Simulation summary

At the hybrid DFT (HSE06) level, AgO (P21/c) shows a calculated Eg of 0.87 eV. In the lab, it shows a band gap of 1.1 eV (upper end of a quoted experimental range).

According to HSE06+MBD-FI (on r2SCAN+rVV10's structures, with its gain from restacking), hexagonal thallium(I) sulfide (P6_3/mmc) (scheme: MBD-FI, parts: layers) has an E_exf (HSE06+MBD-FI) of 18.2 meV/Å^2.

At the DFT (r2SCAN) level, monoclinic Mn2Li2GeO5 (P2_1) shows a largest atomic magnetic moment of 3.89 μB, a saturation magnetization of 0.00 T and an energetic preference for ferromagnetism over the lowest-lying alternative ordering of -101 meV per magnetic atom.

According to DFT (r2SCAN), hexagonal Sn2SrSe5 (P6_3/mcm) has a formation energy from the elements of -0.62 eV/atom.

At the DFT (r2SCAN) level, monoclinic ReOsHf4Ba5KO18 (P2/m) shows a cell volume per atom of 13.9 Å3/atom.

According to DFT (r2SCAN), tetragonal Mn9Si7N16 (P-4) has a bulk modulus K of 187 GPa.

At the DFT (r2SCAN) level, ZrMo2N4 (P-31m) shows a calculated Eg of 0.00 eV.

According to r2SCAN+rVV10, monoclinic Sn3Cu2SiN4 (Cm) has a cell volume per atom of 18.1 Å3/atom.